Benchmark for BaCu2Se2 (I4/mmm)

Lattice constant c
- experiment: 13.185 Å (diffraction)
- calculated, HSE06 hybrid DFT: 13.21 Å
- calculated, r2SCAN meta-GGA: 13.18 Å
- calculated, DFT (PBEsol): 12.94 Å
- calculated, DFT (PBE): 13.22 Å

Volume
- experiment: 21.52 Å³/atom (diffraction)
- calculated, optB86b-vdW: 21.22 Å³/atom
- calculated, PET-OMAD-S (machine-learned potential): 20.67 Å³/atom
- calculated, r2SCAN meta-GGA: 21.51 Å³/atom
- calculated, r²SCAN+rVV10: 21.11 Å³/atom
- calculated, HSE06 hybrid DFT: 21.77 Å³/atom
- calculated, DFT (PBEsol): 20.6 Å³/atom
- calculated, PBE+D3: 21.13 Å³/atom
- calculated, PET-OMat-S (machine-learned potential): 21.89 Å³/atom
- calculated, r²SCANh: 21.55 Å³/atom
- calculated, DFT-LDA: 20.08 Å³/atom
- calculated, PW91: 22.11 Å³/atom
- calculated, DFT (PBE): 21.88 Å³/atom
- calculated, CHGNet 0.3.0 (machine-learned potential): 21.86 Å³/atom
- calculated, MACE-MPA-0 (machine-learned potential): 22.36 Å³/atom

Lattice constant a
- experiment: 4.04 Å
- calculated, HSE06 hybrid DFT: 4.06 Å
- calculated, DFT (PBE): 4.085 Å
- calculated, r2SCAN meta-GGA: 4.04 Å
- calculated, DFT (PBEsol): 3.99 Å